Calculated properties

At the HISS level, VAu₂ (Immm) (remark: not the ground state) shows a magnetization M of 0.93 μB per atom.
At the DFT-LDA level, GePb₅C₅Sn (Pmm2) shows a N(E) within ~0.4 eV of E_F of 0.174 states/eV per atom.
Experimentally, unstrained Zn2SiO4 (willemite, R-3) has a band gap of 5.4 eV. According to HSE06 hybrid DFT, modified spinel zinc silicate (-2.4% biaxial strain parallel to (100)) has a computed minimum direct band gap of 4.562 eV.
At the WC level, Ti₂TaAl (P4/mmm) shows a formation energy of -0.23 eV atom⁻¹.
According to r2SCAN meta-GGA, SnGe5SeTe5 (Cm) (-3% uniaxial strain along [001]) has a distance from tin to the furthest atom in its first coordination sphere of 3.380 Å and an average strain perpendicular to the loading direction of 1.323 %.
According to SevenNet-0+D3(BJ) (machine-learned potential), LuScCu₂O₂Se₂ (P4mm) has an isotropic shear modulus μ (Hill approximation) of 32.58 GPa, a polycrystalline Young's modulus (Hill) of 89.15 GPa, an elastic stiffness constant C11 of 190.1 GPa, an elastic stiffness constant C12 of 88.80 GPa, an elastic stiffness constant C13 of 82.98 GPa and an elastic stiffness constant C33 of 138.3 GPa.
At the DFT (PBEsol) level, Cs₃RhF₆ (C2/m) (ε = +2% along [010], all other strain components zero) shows an E_strain of 0.626 meV atom⁻¹ and an axial stress under uniaxial loading (tensile positive) of 0.864 GPa.
According to SCAN, V₂Pt₃ (Immm) (under 4.5 GPa) has a computed band gap E_g of 0.00 eV.
At the rSCAN level, Bi2Sn3Sb6 (R3m) shows a N(E) within ~0.4 eV of E_F of 0.362 states/eV per atom.
According to r2SCAN meta-GGA, ZrIr7 (Fm-3m) has a N(E) within ~0.2 eV of E_F of 0.700 states/eV per atom, an isotropic shear modulus μ (Hill approximation) of 194.1 GPa, a polycrystalline Young's modulus (Hill) of 487.1 GPa, an elastic stiffness constant C11 of 531.0 GPa, an elastic stiffness constant C12 of 231.7 GPa and an elastic stiffness constant C44 of 230.9 GPa.
According to DFT (PBEsol), RbKNaAs (P63mc) has a formation energy of -0.34 eV atom⁻¹.
At the DFT (PBEsol) level, Nb₃Fe₈Zn (P3m1) (remark: not the ground state) shows an atomic volume of 12.2 Å³ per atom.
According to DFT (PBEsol), Ag₂PdSn (P3m1) has a N(E) within ~0.2 eV of E_F of 0.320 states/eV per atom.
According to r2SCAN meta-GGA, ordered Zn₀.₄Cd₀.₆Se₀.₁S₀.₁Te₀.₈ (P1) (-1% biaxial strain parallel to (001)) has an effective mass of electrons of 0.10 m_0.
At the DFT (PBEsol) level, CoFe₆Ni₇ (P4/mmm) shows an atomic volume of 10.7 Å³ per atom.
According to r2SCAN meta-GGA, C14 Laves phase TaCo₂ (+1% biaxial strain parallel to (0001)) has a N(E) within ~0.4 eV of E_F of 1.358 states/eV per atom, an E_strain of 3.945 meV atom⁻¹ and an average of the two in-plane principal stresses (tension taken as positive) of 4.977 GPa.
At the DFT (PBEsol) level, ordered PbS₀.₂₅Se₀.₅Te₀.₂₅ (F222) (remark: doubtful: it relaxed to a cell whose proportions differ from the given one's by over 8%) shows a formation energy of -0.46 eV atom⁻¹.
Experiment gives TiNi3 (P63/mmc) a formation enthalpy of -175 kJ/mol, or -0.454 eV/atom (solution calorimetry in liquid Al). According to RPA@r2SCAN, D022-TiNi₃ has a formation energy of -0.38 eV atom⁻¹.
Experimentally, unstrained ZrS (NaCl type, Fm-3m) has a band gap of 0 eV (a metal, no gap). According to LAK, zirconium monosulfide (ZrS) (P4/nmm) (uniaxial strain ε = -1% along [100]) has a computed band gap E_g of 0.00 eV.
At the DFT (PBEsol) level, Ca₂Au₂Ag₃ (C2/m) shows a N(E) within ~0.2 eV of E_F of 0.303 states/eV per atom.
At the HSE06 hybrid DFT level, FeBi2PbO6 (R3) (R3 order with 100% unlike pairs) shows a maximum local spin moment of 4.114 μ_B.
When unstrained SrSiO3 (C2/c) is measured, the volume is 14.92 Å³/atom (293 K, diffraction). At the DFT-LDA level, cubic perovskite strontium metasilicate (-0.5% biaxial strain parallel to (001)) shows an atomic volume of 9.5 Å³ per atom.
According to DFT (PBEsol), NaIn₂Cl₃ (Immm) has a lowest optical phonon frequency at Γ (imaginary shown as negative) of -43.90 cm⁻¹, an average electronic part of the relative permittivity of 4.989 and a n_avg (long-wavelength limit, mean over directions) of 2.233.
According to r2SCAN meta-GGA, IrAuS₄ (P2/m) (+0.75% biaxial strain parallel to (001)) (remark: doubtful) has an effective mass of electrons of 0.48 m_0.